* Ca2Ge3O8 (C2/m), temperature: 300: r²SCAN lattice thermal conductivity along the most conductive direction at 300 K (BTE, r2SCAN) 10.16 W m-1 K-1, Tr(κL)/3 of the isotopically pure material at 300 K (BTE, r2SCAN functional) 7.65 W m-1 K-1, Γ_4ph/Γ_total of heat-carrying phonons at 300 K (r2SCAN, BTE) 6.0 %, κ-weighted median phonon MFP (r2SCAN, BTE, 300 K) 41.9 nm, κph,a (300 K, r2SCAN BTE) 7.32 W m-1 K-1, κph(300 K) parallel to b from the Peierls–Boltzmann equation at the r²SCAN level 5.99 W m-1 K-1
* roquesite (CuInS2): r2SCAN+rVV10 heat of formation -0.64 eV atom⁻¹ [experimental value: formation enthalpy = -221.7 kJ/mol]
* TlAgO2 (R-3m): r²SCAN ρ 8.78 g/cm³, E_compound − E_competing phases -8 meV per atom, cohesive energy of the solid 3.21 eV atom⁻¹
* CaCd7Te8 (F-43m): r2SCAN+rVV10 calculated electronic band gap 1.30 eV
* Sr2As2O7 (C2/m): r²SCAN heat of formation -2.24 eV atom⁻¹
* LaCoNiAs2(103) surface (P4/nmm), NSP calculation: r²SCAN specific surface energy 1.18 J/m2
* VFe2AlB4(111) surface (Pmmm): r²SCAN electron work function 4.78 eV
* Be2Ge2AsP3 (C2): r²SCAN heat of formation -0.31 eV atom⁻¹
* SrPd2Au4(112) surface (I4/mmm): r²SCAN specific surface energy 0.98 J/m2
* Ta5Si3N (P63/mcm): the Boltzmann equation for a metal (r2SCAN, scaled by Ziman's formula, with PBEsol's spin-orbit correction) phonon contribution to the electrical resistivity at 77 K (Ziman formula) 5.91 μΩ-cm
* Ba2SrMoO6 (P21/c), wavelength: 248, thickness: 2000, diameter: 50, bias: 3, gap: HSE06, bands: hse06: HSE06, with r2SCAN's spin-orbit correction calculated photodiode Eg 3.61 eV
* TiIrBe2 (Fm-3m): r²SCAN calculated electronic band gap 0.00 eV
* Ti3GeN2 (P63/mmc): PBEsol electron-phonon resistivity at 300 K along the direction of highest conductivity 34.29 μΩ-cm, resistivity anisotropy ρ_max/ρ_min 1.19, phonon contribution to the electrical resistivity at 77 K (Ziman formula) 2.73 μΩ-cm, phonon-limited TCR at 300 K 0.446 % per K, electron momentum relaxation time at 300 K (Drude model) 10.3 fs, PBEsol plasma energy 3.62 eV
* TiNb3C4 (Cmmm): r²SCAN hyperbolic window width ΔE 0.00 eV, metric chroma (C*) 4, L* 66.7, a* (redness/greenness) 4, b* component in CIE L*a*b* color space 1, lowest of the three principal plasma energies 6.37 eV
* BaSrMgP2(011) surface (Cmc21): r2SCAN+rVV10 specific surface energy 0.86 J/m2
* YCu6O8I (Fm-3m): r²SCAN (remark: the magnetic order is undecided) maximum local magnetic moment 0.45 μB, saturation magnetic polarisation Js 0.24 T, absolute spin polarisation at the Fermi level 97 %, energy by which FM order is favored over the best competing order 4 meV per magnetic atom